In3AlP3As (P3m1), -1.5% biaxial strain in the (0001) plane
functional: HSE06
calculated band gap Eg: 1.4 eV

Cd₃MgS₂Te₂ (Pmm2, No. 25), biaxially strained by +1.6% in the (100) plane, cell otherwise fixed
functional: HSE06
calculated band gap Eg: 1.6 eV

TiCoGa2 (Cmcm)
functional: PBEsol
calculated band gap Eg: 0.0 eV

SiSn (P3̄m1, No. 164), ε_[112̄0] = -1%, uniaxial
functional: HSE06
remark: doubtful
calculated band gap Eg: 0.8 eV

CO₂ (Pbcn, No. 60), pressure: 4 GPa
functional: HSE06+D3
calculated band gap Eg: 8.6 eV

C5H4O3 (P21/c), at 4 GPa
functional: HSE06+D3
calculated band gap Eg: 4.4 eV

CdFe₃O₄ (R3̄m, No. 166)
functional: PBEsol+SOC
calculated band gap Eg: 0.0 eV

MgGeF₆ (P3̄1c, No. 163), lattice fixed to that of MgTiF₆
functional: MVS
calculated band gap Eg: 7.3 eV

Pd8CuAg (P4/m)
functional: HSE06
calculated band gap Eg: 0.0 eV

y-Y₂Si₂O₇, -2% equibiaxial strain in (001)
functional: HSE06
calculated band gap Eg: 7.1 eV

Cs2PbHgCl6 (P4/mmm), P4/mmm order with 67% unlike pairs
functional: r²SCAN0
calculated band gap Eg: 2.5 eV

Ba₂Sc₂O₅ (P4/mmm, No. 123)
functional: LDA
calculated band gap Eg: 1.5 eV

n = 3 Ruddlesden–Popper Sr₄Ti₃O₁₀, pressure: 6 GPa
functional: HSE06
calculated band gap Eg: 3.4 eV
expt.: Sr4Ti3O10 (I4/mmm): band gap 3.39 eV (film, 49.3 nm, in the basal plane, ellipsometry and reflectivity)

Zn₈SeTe₇ (Pmm2, No. 25), shear strain of +3.6% between the [100] and [001] directions
functional: TPSSh
calculated band gap Eg: 1.7 eV

Nb3Pt2 (P63/mmc)
functional: HSE06
calculated band gap Eg: 0.0 eV

PdCuSn₄ (P4/mmm, No. 123), ε_[001] = +0.75%, uniaxial
functional: HSE06
calculated band gap Eg: 0.0 eV